Relaxed structures from a DFT study of interstitial K in MoS2 (R3m)

They can include metastable forms and reference structures, such as a clean host or a free molecule. Learned potentials proposed many of the starting structures, and made any amorphous part.

A periodic cell (KMo16S32, charge +1), relaxed in r2SCAN+rVV10 with forces of up to 0.13 eV/Å left:
49
Lattice="6.3508 -3.6667 -6.1949 0 7.3333 -6.1949 6.3508 3.6667 6.1949" pbc="T T T"
K 7.94 4.581 -9.378
S 4.793 0.973 -7.781
S 3.238 3.66 -7.78
S 7.94 0.984 -7.731
S 4.818 6.382 -7.731
S 11.063 6.382 -7.73
S 6.31 3.644 -7.543
S 9.571 3.644 -7.542
S 7.941 6.463 -7.549
Mo 6.345 1.799 -6.113
Mo 9.535 1.799 -6.113
Mo 4.728 4.593 -6.112
Mo 11.152 4.593 -6.111
Mo 6.327 7.355 -6.116
Mo 9.553 7.355 -6.116
Mo 7.94 4.584 -6.021
S 6.243 -1.769 -4.834
S 1.589 6.29 -4.828
S 4.71 0.874 -4.65
S 7.94 0.833 -4.604
S 3.115 3.638 -4.645
S 4.691 6.459 -4.606
S 11.19 6.459 -4.606
S 6.305 3.639 -4.522
S 9.576 3.639 -4.522
S 7.941 6.471 -4.525
S 3.197 1.846 -1.654
S 6.388 1.778 -1.592
S 9.493 1.779 -1.592
S 4.737 4.639 -1.586
S 7.941 4.584 -1.587
S 6.293 7.327 -1.585
Mo 3.188 -0.008 -0.092
Mo 1.59 2.767 -0.093
Mo 4.824 2.78 -0.11
Mo 11.057 2.78 -0.11
Mo 7.941 8.184 -0.103
Mo 7.94 2.744 -0.038
Mo 6.35 5.501 -0.031
Mo 9.531 5.501 -0.031
S 3.287 1.898 1.361
S 6.349 1.897 1.544
S 9.532 1.897 1.544
S 4.82 4.541 1.545
S 7.941 4.579 1.516
S 6.416 7.304 1.55
S 7.94 2.723 4.542
S 6.332 5.512 4.541
Mo 6.342 3.658 6.103

A periodic cell (KMo16S32, charge -1), relaxed in r2SCAN+rVV10 with forces of up to 0.13 eV/Å left:
49
Lattice="6.3508 -3.6667 -6.1949 0 7.3333 -6.1949 6.3508 3.6667 6.1949" pbc="T T T"
Mo 6.377 3.645 -12.255
S 6.379 3.675 -7.753
S 3.181 3.633 -7.723
S 9.533 3.692 -7.679
S 4.827 6.368 -7.74
S 11.177 6.345 -7.513
S 7.893 6.359 -7.501
Mo 7.877 -0.961 -6.228
Mo 6.303 1.826 -6.247
Mo 4.789 4.55 -6.174
Mo 3.196 7.22 -6.236
Mo 4.839 -0.945 -6.075
Mo 7.919 4.502 -6.072
Mo 11.146 4.512 -6.07
Mo 6.297 7.314 -6.066
Mo 9.553 7.28 -5.983
S 7.824 0.945 -4.766
S 4.769 0.939 -4.6
S 3.181 3.623 -4.636
S 6.303 3.588 -4.579
S 9.531 3.55 -4.564
S 4.713 6.348 -4.579
S 1.646 6.355 -4.589
S 6.42 -1.839 -4.515
S 11.171 6.347 -4.468
S 7.894 6.358 -4.485
K 9.538 -0.018 -3.124
S 3.173 1.779 -1.573
S 7.967 4.499 -1.557
S 1.562 4.555 -1.606
S 4.79 4.558 -1.595
S 6.33 7.343 -1.558
S 6.395 1.748 -1.529
S 12.649 1.745 -1.526
S 11.087 4.499 -1.547
S 7.883 10.046 -1.527
S 9.517 1.858 -1.281
Mo 6.431 5.499 -0.05
Mo 4.817 2.69 -0.03
Mo 3.164 5.476 -0.04
Mo 9.518 5.453 0.009
Mo 7.926 8.209 0.021
Mo 7.85 2.74 0.12
S 3.168 1.684 1.414
S 4.881 4.615 1.417
S 7.937 4.609 1.605
S 6.41 7.26 1.62
S 6.274 1.827 1.682
S 9.521 1.857 1.69

A periodic cell (KMo16S32, atomic moments summing to 0.8 μB), relaxed in r2SCAN+rVV10 with forces of up to 0.12 eV/Å left:
49
Lattice="6.3508 -3.6667 -6.1949 0 7.3333 -6.1949 6.3508 3.6667 6.1949" pbc="T T T"
Mo 6.383 3.64 -12.255
S 6.379 3.68 -7.742
S 9.53 3.693 -7.682
S 4.824 6.371 -7.733
S 7.895 6.358 -7.497
S 11.166 6.351 -7.502
Mo 6.298 1.825 -6.251
Mo 4.776 4.548 -6.174
Mo 3.186 7.225 -6.239
Mo 4.812 -0.938 -6.071
Mo 7.929 4.505 -6.068
Mo 11.133 4.51 -6.066
Mo 6.306 7.309 -6.063
Mo 9.54 7.288 -5.978
S 7.828 0.944 -4.776
S 4.77 0.941 -4.6
S 9.529 3.547 -4.559
S 3.18 3.622 -4.632
S 6.301 3.588 -4.591
S 4.709 6.348 -4.586
S 1.647 6.351 -4.589
S 6.423 -1.833 -4.538
S 11.166 6.348 -4.471
S 7.893 6.353 -4.479
K 9.534 -0.026 -3.129
S 3.175 1.772 -1.587
S 7.972 4.495 -1.55
S 1.566 4.555 -1.603
S 4.789 4.557 -1.598
S 6.399 1.756 -1.504
S 12.652 1.754 -1.501
S 11.084 4.495 -1.545
S 6.329 7.349 -1.546
S 9.53 7.298 -1.532
S 7.883 10.042 -1.53
S 9.522 1.848 -1.294
Mo 6.423 5.496 -0.056
Mo 1.557 2.704 -0.036
Mo 4.793 2.696 -0.035
Mo 3.171 5.479 -0.041
Mo 9.523 5.455 0.011
Mo 7.934 8.211 0.021
Mo 7.886 2.738 0.124
S 3.173 1.675 1.42
S 4.88 4.614 1.412
S 7.937 4.609 1.599
S 6.408 7.258 1.608
S 6.278 1.834 1.658
S 9.525 1.853 1.705

A periodic cell (KMo32S64, charge -1), relaxed in r2SCAN+rVV10:
97
Lattice="-12.7017 0 0 -6.3508 -11 0 -6.3508 -3.6667 12.3898" pbc="T T T"
Mo -15.871 -10.999 0.122
Mo -17.467 -8.262 0.115
Mo -14.293 -8.249 0.114
Mo -15.871 -5.492 0.117
Mo -12.695 -5.501 0.123
Mo -9.533 -5.511 0.129
Mo -6.351 -5.502 0.127
Mo -11.116 -2.753 0.125
Mo -7.936 -2.74 0.128
Mo -19.014 -10.965 0.196
Mo -12.738 -11 0.197
Mo -9.527 -11.004 0.242
Mo -11.134 -8.213 0.198
Mo -7.906 -8.224 0.2
Mo -14.295 -2.805 0.195
Mo -4.768 -2.787 0.199
S -15.872 -9.164 1.668
S -12.739 -9.146 1.72
S -6.31 -9.141 1.74
S -14.292 -6.424 1.666
S -11.123 -6.381 1.716
S -7.93 -6.384 1.708
S -4.751 -6.426 1.665
S -12.673 -3.694 1.701
S -9.526 -3.67 1.668
S -6.38 -3.693 1.704
S -3.179 -3.72 1.737
S -11.08 -0.93 1.701
S -7.974 -0.929 1.712
S -9.523 -9.14 1.762
S -4.788 -0.937 1.763
S -1.554 -0.938 1.753
S -19.051 -10.953 4.547
S -12.71 -10.954 4.545
S -7.898 -8.266 4.547
S -9.53 -5.521 4.52
S -4.728 -2.775 4.55
S -11.132 -2.74 4.531
S -7.922 -2.738 4.522
S -15.882 -10.959 4.563
S -9.526 -10.998 4.573
S -11.156 -8.263 4.551
S -17.447 -8.238 4.617
S -14.309 -8.236 4.62
S -15.882 -5.517 4.613
S -12.739 -5.515 4.567
S -6.323 -5.516 4.574
S -14.32 -2.774 4.558
Mo -19.105 -12.786 6.061
Mo -15.872 -12.793 6.072
Mo -17.474 -10.084 6.147
Mo -14.3 -10.086 6.144
Mo -11.123 -10.081 6.117
Mo -7.935 -10.075 6.121
Mo -9.523 -7.391 6.056
Mo -12.703 -7.317 6.147
Mo -6.357 -7.333 6.147
Mo -14.299 -4.589 6.149
Mo -11.144 -4.606 6.073
Mo -7.931 -4.594 6.072
Mo -4.765 -4.58 6.148
Mo -6.296 -1.792 6.054
Mo -3.178 -1.834 6.12
Mo -15.88 -7.32 6.188
S -9.531 -5.623 7.545
S -11.218 -2.69 7.538
S -7.831 -2.685 7.538
S -19.076 -11.003 7.686
S -15.883 -11.018 7.7
S -12.688 -11.006 7.676
S -9.532 -10.997 7.681
S -17.483 -8.258 7.726
S -14.278 -8.257 7.722
S -11.101 -8.261 7.676
S -7.957 -8.26 7.684
S -15.886 -5.479 7.734
S -12.691 -5.486 7.7
S -6.377 -5.486 7.688
S -14.291 -2.728 7.678
S -4.764 -2.727 7.68
K -9.518 -3.665 9.263
S -22.223 -12.84 10.937
S -20.633 -10.083 10.94
S -11.111 -10.086 10.947
S -19.025 -12.847 10.996
S -12.722 -12.839 10.978
S -17.468 -10.101 10.961
S -14.282 -10.101 10.973
S -19.065 -7.334 10.969
S -15.872 -7.339 10.957
S -12.686 -7.332 10.976
S -9.531 -7.316 10.978
S -17.474 -4.574 10.971
S -14.276 -4.575 10.963
S -15.872 -12.764 11.124
S -11.171 -4.625 11.121
S -7.869 -4.624 11.131

A periodic cell (KMo32S64, atomic moments summing to 0.8 μB), relaxed in r2SCAN+rVV10:
97
Lattice="-12.7017 0 0 -6.3508 -11 0 -6.3508 -3.6667 12.3898" pbc="T T T"
Mo -15.875 -10.997 0.111
Mo -17.46 -8.248 0.103
Mo -14.294 -8.244 0.102
Mo -15.875 -5.5 0.103
Mo -12.7 -5.498 0.11
Mo -9.529 -5.502 0.115
Mo -6.35 -5.498 0.113
Mo -11.115 -2.748 0.114
Mo -7.938 -2.744 0.115
Mo -19.018 -10.978 0.184
Mo -12.735 -10.991 0.184
Mo -9.528 -11 0.228
Mo -11.136 -8.218 0.185
Mo -7.909 -8.222 0.186
Mo -14.287 -2.788 0.183
Mo -4.769 -2.782 0.184
S -15.874 -9.158 1.655
S -12.742 -9.142 1.708
S -9.524 -9.136 1.747
S -6.308 -9.139 1.715
S -14.295 -6.419 1.653
S -11.122 -6.378 1.694
S -7.931 -6.379 1.692
S -4.755 -6.42 1.654
S -12.674 -3.69 1.688
S -9.527 -3.665 1.657
S -6.379 -3.689 1.69
S -3.177 -3.715 1.713
S -11.08 -0.926 1.689
S -7.973 -0.926 1.692
S -4.79 -0.932 1.747
S -1.559 -0.932 1.743
S -19.048 -10.953 4.536
S -12.707 -10.952 4.533
S -11.154 -8.262 4.536
S -7.898 -8.264 4.536
S -9.527 -5.518 4.505
S -14.322 -2.772 4.538
S -4.727 -2.772 4.535
S -11.131 -2.736 4.511
S -7.92 -2.735 4.506
S -15.879 -10.958 4.555
S -9.525 -10.996 4.557
S -17.446 -8.236 4.602
S -14.308 -8.236 4.601
S -15.879 -5.518 4.598
S -12.736 -5.514 4.555
S -6.321 -5.515 4.558
Mo -9.525 -7.388 6.04
Mo -12.754 -1.793 6.041
Mo -6.297 -1.794 6.038
Mo -17.469 -10.079 6.131
Mo -14.292 -10.08 6.13
Mo -11.118 -10.079 6.102
Mo -7.936 -10.077 6.104
Mo -12.703 -7.325 6.13
Mo -6.352 -7.33 6.131
Mo -14.296 -4.583 6.131
Mo -11.136 -4.596 6.056
Mo -7.926 -4.59 6.056
Mo -4.762 -4.58 6.13
Mo -9.524 -1.802 6.056
Mo -3.176 -1.831 6.103
Mo -15.877 -7.325 6.171
S -9.528 -5.619 7.526
S -11.219 -2.687 7.522
S -7.829 -2.684 7.522
S -19.073 -11.005 7.662
S -15.879 -11.018 7.676
S -12.684 -11.004 7.658
S -9.529 -10.996 7.664
S -17.481 -8.255 7.709
S -14.275 -8.255 7.708
S -11.099 -8.258 7.658
S -7.956 -8.257 7.661
S -15.88 -5.479 7.711
S -12.686 -5.485 7.675
S -6.373 -5.485 7.671
S -14.291 -2.726 7.659
S -4.762 -2.726 7.658
K -9.522 -3.66 9.246
S -22.224 -12.836 10.929
S -20.635 -10.08 10.929
S -11.115 -10.081 10.932
S -15.875 -7.333 10.945
S -19.03 -12.842 10.983
S -12.719 -12.839 10.977
S -17.467 -10.097 10.957
S -14.284 -10.097 10.962
S -19.066 -7.328 10.96
S -12.687 -7.328 10.962
S -9.527 -7.312 10.976
S -17.475 -4.57 10.961
S -14.277 -4.572 10.958
S -15.873 -12.761 11.112
S -11.173 -4.619 11.109
S -7.875 -4.618 11.113

A periodic cell (KMo32S64, charge +1), relaxed in r2SCAN+rVV10:
97
Lattice="-12.7017 0 0 -6.3508 -11 0 -6.3508 -3.6667 12.3898" pbc="T T T"
Mo -19.047 -10.995 0.107
Mo -15.883 -10.996 0.106
Mo -17.466 -8.255 0.106
Mo -14.29 -8.249 0.115
Mo -11.114 -8.248 0.12
Mo -7.939 -8.248 0.117
Mo -12.702 -5.499 0.119
Mo -9.528 -5.499 0.12
Mo -11.114 -2.748 0.116
Mo -12.727 -10.977 0.191
Mo -9.501 -10.976 0.192
Mo -15.871 -5.53 0.19
Mo -6.359 -5.531 0.191
Mo -14.257 -2.737 0.191
Mo -7.971 -2.738 0.191
Mo -4.763 -2.748 0.235
S -15.885 -9.17 1.655
S -6.345 -9.169 1.657
S -12.71 -9.129 1.693
S -9.519 -9.129 1.694
S -4.764 -6.466 1.713
S -14.263 -6.44 1.692
S -11.115 -6.416 1.662
S -7.967 -6.44 1.694
S -12.667 -3.677 1.694
S -9.562 -3.677 1.694
S -11.114 -0.908 1.657
S -7.983 -0.89 1.713
S -1.543 -0.89 1.714
S -6.378 -3.681 1.752
S -3.148 -3.681 1.752
S -4.763 -0.884 1.753
S -12.742 -11.015 4.537
S -9.486 -11.014 4.538
S -11.114 -8.268 4.506
S -15.911 -5.525 4.538
S -12.719 -5.488 4.506
S -9.508 -5.488 4.506
S -6.316 -5.524 4.538
S -14.283 -2.706 4.539
S -7.944 -2.705 4.537
S -19.032 -10.987 4.604
S -15.897 -10.987 4.603
S -17.465 -8.271 4.603
S -14.322 -8.267 4.56
S -7.905 -8.267 4.56
S -11.114 -2.71 4.56
S -4.762 -2.748 4.56
Mo -11.115 -10.138 6.038
Mo -14.339 -4.554 6.039
Mo -7.888 -4.552 6.038
Mo -14.292 -10.084 6.131
Mo -7.938 -10.083 6.132
Mo -15.881 -7.332 6.132
Mo -12.718 -7.34 6.055
Mo -9.511 -7.34 6.055
Mo -6.348 -7.331 6.132
Mo -11.114 -4.563 6.055
Mo -4.763 -4.584 6.104
Mo -12.703 -1.829 6.132
Mo -9.525 -1.828 6.132
Mo -6.354 -1.829 6.103
Mo -3.173 -1.829 6.104
Mo -17.465 -10.081 6.174
S -11.114 -8.368 7.523
S -12.806 -5.438 7.523
S -9.42 -5.437 7.522
S -19.069 -11.007 7.712
S -15.862 -11.007 7.711
S -12.684 -11.009 7.658
S -9.546 -11.008 7.657
S -17.466 -8.23 7.712
S -14.269 -8.237 7.671
S -7.959 -8.236 7.672
S -15.878 -5.477 7.659
S -6.35 -5.477 7.658
S -14.308 -2.76 7.658
S -11.114 -2.772 7.672
S -7.919 -2.758 7.657
S -4.763 -2.748 7.663
K -11.113 -6.415 9.249
S -22.224 -12.83 10.935
S -12.705 -12.829 10.935
S -17.465 -10.082 10.949
S -17.464 -4.586 10.934
S -19.055 -12.849 10.968
S -15.874 -12.847 10.969
S -20.656 -10.076 10.968
S -14.274 -10.076 10.968
S -11.114 -10.06 10.988
S -19.064 -7.321 10.968
S -15.865 -7.322 10.968
S -14.27 -4.593 10.988
S -7.956 -4.592 10.989
S -12.761 -7.366 11.118
S -9.466 -7.365 11.117
S -11.113 -4.513 11.119

A periodic cell (KMo16S32, charge +1), relaxed in HSE06:
49
Lattice="6.3508 -3.6667 -6.1949 0 7.3333 -6.1949 6.3508 3.6667 6.1949" pbc="T T T"
K 7.94 4.581 -9.378
S 4.792 0.974 -7.762
S 3.237 3.661 -7.761
S 7.94 0.984 -7.712
S 4.817 6.383 -7.711
S 11.062 6.383 -7.711
S 6.309 3.645 -7.524
S 9.571 3.645 -7.523
S 7.94 6.463 -7.53
Mo 6.346 1.798 -6.113
Mo 9.536 1.798 -6.113
Mo 4.729 4.592 -6.112
Mo 11.152 4.592 -6.111
Mo 6.327 7.354 -6.116
Mo 9.554 7.354 -6.116
Mo 7.941 4.583 -6.021
S 6.243 -1.769 -4.853
S 1.589 6.29 -4.847
S 4.71 0.874 -4.669
S 3.115 3.638 -4.664
S 7.941 0.833 -4.623
S 4.691 6.459 -4.625
S 11.19 6.459 -4.625
S 6.305 3.639 -4.542
S 9.576 3.639 -4.541
S 7.941 6.471 -4.544
S 3.197 1.847 -1.635
S 6.388 1.779 -1.573
S 9.492 1.779 -1.573
S 4.737 4.64 -1.567
S 7.94 4.585 -1.568
S 6.292 7.327 -1.565
Mo 3.188 -0.009 -0.092
Mo 1.59 2.766 -0.093
Mo 4.825 2.779 -0.11
Mo 11.057 2.779 -0.11
Mo 7.941 8.183 -0.103
Mo 7.941 2.743 -0.038
Mo 6.35 5.5 -0.031
Mo 9.532 5.501 -0.031
S 3.287 1.898 1.342
S 6.349 1.897 1.525
S 9.532 1.897 1.525
S 4.82 4.541 1.526
S 7.941 4.579 1.496
S 6.416 7.304 1.531
S 7.939 2.724 4.561
S 6.332 5.513 4.56
Mo 6.343 3.657 6.103

A periodic cell (KMo16S32, net moment 1 μB), relaxed in HSE06:
49
Lattice="6.3508 -3.6667 -6.1949 0 7.3333 -6.1949 6.3508 3.6667 6.1949" pbc="T T T"
Mo 6.397 3.645 -12.259
S 3.177 3.629 -7.702
S 6.376 3.683 -7.713
S 9.528 3.691 -7.659
S 4.821 6.372 -7.706
S 7.895 6.357 -7.472
S 11.163 6.354 -7.47
Mo 6.287 1.836 -6.25
Mo 4.774 4.548 -6.174
Mo 3.177 7.217 -6.239
Mo 4.801 -0.926 -6.068
Mo 7.927 4.501 -6.069
Mo 11.133 4.499 -6.068
Mo 6.308 7.313 -6.065
Mo 9.53 7.289 -5.974
S 7.83 0.94 -4.804
S 3.178 3.624 -4.656
S 6.423 -1.83 -4.575
S 4.772 0.941 -4.62
S 9.528 3.543 -4.583
S 6.301 3.588 -4.619
S 1.647 6.348 -4.612
S 4.709 6.349 -4.614
S 7.887 6.346 -4.505
S 11.17 6.344 -4.504
K 9.533 -0.034 -3.126
S 3.176 1.764 -1.57
S 1.561 4.557 -1.575
S 4.793 4.559 -1.575
S 6.402 1.764 -1.466
S 12.651 1.762 -1.465
S 7.973 4.497 -1.519
S 11.084 4.495 -1.519
S 6.331 7.35 -1.518
S 7.883 10.039 -1.511
S 9.526 1.842 -1.274
Mo 6.423 5.505 -0.055
Mo 1.573 2.703 -0.037
Mo 4.78 2.703 -0.038
Mo 9.529 5.449 0.016
Mo 3.177 5.472 -0.043
Mo 7.933 8.215 0.021
Mo 7.902 2.745 0.127
S 3.176 1.671 1.397
S 4.877 4.609 1.389
S 6.28 1.837 1.619
S 7.935 4.61 1.575
S 6.408 7.256 1.578
S 9.527 1.852 1.685

A periodic cell (KMo16S32, charge -1), relaxed in HSE06 with forces of up to 0.18 eV/Å left:
49
Lattice="6.3508 -3.6667 -6.1949 0 7.3333 -6.1949 6.3508 3.6667 6.1949" pbc="T T T"
Mo 6.381 3.648 -12.257
S 3.182 3.624 -7.699
S 6.383 3.685 -7.707
S 9.537 3.688 -7.653
S 4.816 6.361 -7.716
S 11.179 6.341 -7.483
S 7.89 6.371 -7.467
Mo 6.306 1.838 -6.249
Mo 1.596 4.547 -6.174
Mo 4.774 4.553 -6.175
Mo 3.194 7.198 -6.233
Mo 4.799 -0.943 -6.07
Mo 7.947 4.506 -6.073
Mo 11.137 4.512 -6.066
Mo 6.269 7.326 -6.072
Mo 9.571 7.261 -5.983
S 7.83 0.936 -4.797
S 3.185 3.62 -4.66
S 6.415 -1.835 -4.576
S 4.774 0.935 -4.63
S 9.534 3.544 -4.588
S 6.312 3.592 -4.628
S 1.644 6.349 -4.615
S 4.71 6.339 -4.607
S 11.181 6.336 -4.497
S 7.885 6.359 -4.525
K 9.545 -0.034 -3.125
S 3.167 1.759 -1.556
S 1.56 4.554 -1.574
S 4.799 4.564 -1.559
S 6.387 1.77 -1.464
S 12.647 1.756 -1.461
S 7.972 4.505 -1.528
S 11.087 4.494 -1.509
S 6.338 7.359 -1.516
S 7.887 10.042 -1.502
S 9.504 1.836 -1.265
Mo 6.452 5.524 -0.051
Mo 1.552 2.715 -0.033
Mo 4.773 2.697 -0.03
Mo 9.514 5.446 0.015
Mo 3.158 5.468 -0.04
Mo 7.872 2.771 0.123
S 3.161 1.666 1.393
S 4.885 4.615 1.378
S 6.274 1.839 1.617
S 7.938 4.614 1.581
S 6.415 7.268 1.58
S 9.51 1.839 1.667

A periodic cell (KMo16S32, charge +1), relaxed in DD-RSH-CAM:
49
Lattice="6.3508 -3.6667 -6.1949 0 7.3333 -6.1949 6.3508 3.6667 6.1949" pbc="T T T"
K 7.94 4.581 -9.378
S 4.792 0.974 -7.762
S 3.237 3.661 -7.76
S 7.94 0.985 -7.711
S 4.817 6.383 -7.711
S 11.062 6.383 -7.71
S 6.309 3.645 -7.523
S 9.571 3.645 -7.523
S 7.94 6.463 -7.53
Mo 6.346 1.798 -6.113
Mo 9.536 1.798 -6.113
Mo 4.729 4.592 -6.112
Mo 11.152 4.592 -6.111
Mo 6.327 7.354 -6.116
Mo 9.554 7.354 -6.116
Mo 7.941 4.583 -6.021
S 6.243 -1.769 -4.853
S 1.589 6.29 -4.848
S 4.71 0.874 -4.67
S 3.115 3.638 -4.665
S 7.941 0.833 -4.624
S 4.691 6.459 -4.625
S 11.19 6.459 -4.625
S 6.305 3.639 -4.542
S 9.576 3.639 -4.541
S 7.941 6.471 -4.545
S 3.197 1.847 -1.634
S 6.388 1.779 -1.573
S 9.492 1.779 -1.572
S 4.737 4.64 -1.567
S 7.94 4.585 -1.568
S 6.292 7.327 -1.565
Mo 3.188 -0.009 -0.092
Mo 1.59 2.766 -0.093
Mo 4.825 2.779 -0.11
Mo 11.057 2.779 -0.11
Mo 7.941 8.183 -0.103
Mo 7.941 2.743 -0.038
Mo 6.35 5.5 -0.031
Mo 9.532 5.501 -0.031
S 3.287 1.898 1.342
S 6.349 1.897 1.524
S 9.532 1.897 1.524
S 4.82 4.54 1.525
S 7.941 4.579 1.496
S 6.416 7.304 1.53
S 7.939 2.724 4.562
S 6.332 5.513 4.561
Mo 6.343 3.657 6.103

A periodic cell (KMo16S32, net moment 1 μB), relaxed in DD-RSH-CAM:
49
Lattice="6.3508 -3.6667 -6.1949 0 7.3333 -6.1949 6.3508 3.6667 6.1949" pbc="T T T"
Mo 6.398 3.645 -12.257
S 3.177 3.629 -7.702
S 6.376 3.683 -7.713
S 9.528 3.692 -7.659
S 4.822 6.372 -7.706
S 7.895 6.357 -7.47
S 11.163 6.354 -7.467
Mo 6.287 1.836 -6.252
Mo 4.774 4.548 -6.175
Mo 3.177 7.217 -6.24
Mo 4.801 -0.925 -6.068
Mo 7.927 4.501 -6.069
Mo 11.133 4.499 -6.067
Mo 6.307 7.313 -6.064
Mo 9.53 7.29 -5.971
S 7.829 0.94 -4.806
S 3.178 3.624 -4.656
S 6.423 -1.83 -4.575
S 4.772 0.942 -4.621
S 9.528 3.543 -4.583
S 6.3 3.588 -4.62
S 1.648 6.348 -4.612
S 4.708 6.348 -4.614
S 7.887 6.345 -4.504
S 11.171 6.344 -4.503
K 9.533 -0.034 -3.126
S 3.176 1.765 -1.571
S 1.562 4.557 -1.576
S 4.793 4.559 -1.576
S 6.403 1.763 -1.465
S 12.65 1.761 -1.464
S 7.973 4.497 -1.52
S 11.084 4.495 -1.519
S 6.33 7.351 -1.518
S 7.883 10.039 -1.511
S 9.526 1.842 -1.272
Mo 6.424 5.505 -0.056
Mo 1.573 2.703 -0.038
Mo 4.781 2.703 -0.038
Mo 9.529 5.449 0.015
Mo 3.177 5.473 -0.044
Mo 7.933 8.215 0.021
Mo 7.902 2.745 0.127
S 3.176 1.671 1.395
S 4.878 4.609 1.387
S 6.28 1.838 1.619
S 7.936 4.61 1.575
S 6.408 7.255 1.577
S 9.527 1.853 1.687

A periodic cell (KMo16S32, charge -1), relaxed in DD-RSH-CAM:
49
Lattice="6.3508 -3.6667 -6.1949 0 7.3333 -6.1949 6.3508 3.6667 6.1949" pbc="T T T"
Mo 6.38 3.645 -12.256
S 3.183 3.627 -7.699
S 6.383 3.682 -7.712
S 9.537 3.691 -7.655
S 4.818 6.362 -7.718
S 11.18 6.342 -7.483
S 7.89 6.372 -7.466
Mo 6.307 1.834 -6.249
Mo 4.778 4.554 -6.175
Mo 3.195 7.202 -6.234
Mo 4.805 -0.942 -6.07
Mo 7.941 4.505 -6.072
Mo 11.141 4.512 -6.066
Mo 6.27 7.324 -6.07
Mo 9.57 7.265 -5.98
S 7.83 0.937 -4.797
S 3.185 3.62 -4.661
S 6.415 -1.835 -4.567
S 4.773 0.936 -4.628
S 9.534 3.546 -4.587
S 6.311 3.591 -4.623
S 1.644 6.349 -4.614
S 4.71 6.34 -4.604
S 11.181 6.337 -4.493
S 7.885 6.359 -4.52
K 9.546 -0.034 -3.125
S 3.167 1.764 -1.556
S 1.56 4.553 -1.578
S 4.797 4.564 -1.564
S 6.387 1.767 -1.473
S 12.644 1.753 -1.469
S 7.971 4.503 -1.529
S 11.086 4.494 -1.513
S 6.336 7.356 -1.521
S 7.886 10.043 -1.502
S 9.505 1.839 -1.262
Mo 6.451 5.52 -0.052
Mo 1.545 2.711 -0.034
Mo 4.781 2.697 -0.031
Mo 9.516 5.446 0.014
Mo 3.16 5.471 -0.042
Mo 7.942 8.212 0.021
Mo 7.866 2.764 0.123
S 3.161 1.669 1.39
S 4.884 4.617 1.379
S 6.271 1.839 1.627
S 7.938 4.612 1.581
S 6.415 7.266 1.584
S 9.511 1.843 1.669
